Simulation summary

Within r2SCAN+U, MgFeMo2O8 in P2 is found to have an atomic volume of 11 A^3/atom.

Within r2SCAN+U+rVV10, LuF3 in R-3c is found to have an atomic volume of 16 A^3/atom.

Within PBE, MnHfTa$_{2}$O$_{6}$ in P1 is found to have an atomic volume of 12 A^3/atom.

KPd$_{2}$Ge$_{2}$ in I4/mmm was studied in r2SCAN, where its atomic volume equals 21 A^3/atom.

LiMn3Co3P4 in P-6m2 was studied in LDA, where its atomic volume equals 11 A^3/atom.

YOs3B2 in P6/mmm was studied in r2SCAN, where its atomic volume equals 13 A^3/atom.

Within PBE, Hf$_{2}$SiO$_{6}$ in C2/c is found to have an atomic volume of 12 A^3/atom.

Within r2SCAN, RbCuNi2S4 in C2/m is found to have an atomic volume of 23 A^3/atom.

Experiment gives MoRh3 (P63/mmc) a volume of 14.02 Å³/atom (diffraction). Within PBE, D019 MoRh$_{3}$ in P6$_{3}$/mmc is found to have an atomic volume of 14 A^3/atom.

In the lab, Hg2OCl (C2/c) shows a volume of 20.13 Å³/atom (diffraction). Within r2SCAN+rVV10, terlinguaite (Hg$_{2}$OCl) is found to have an atomic volume of 20 A^3/atom.

Experiment gives CsH (Fm-3m) a volume of 32.40 Å³/atom (diffraction). Within r2SCAN, rock-salt CsH is found to have an atomic volume of 33 A^3/atom.

Ac$_{2}$MgAg in Fm$\bar{3}$m was studied in r2SCAN, where its atomic volume equals 33 A^3/atom.

Ag$_{2}$ZnF$_{4}$ in I4/mmm was studied in r2SCAN+rVV10, where its atomic volume equals 13 A^3/atom.

In experiments on CaFeO2Cl (C2/m), the volume is 16.21 Å³/atom (diffraction). CaFeO$_{2}$Cl in C2/m was studied in PBE, where its atomic volume equals 17 A^3/atom.

BeSiTe$_{3}$ in C2/m was studied in r2SCAN+rVV10, where its atomic volume equals 31 A^3/atom.

Within r2SCAN+rVV10, CsAuO$_{2}$ in Cmcm is found to have an atomic volume of 24 A^3/atom.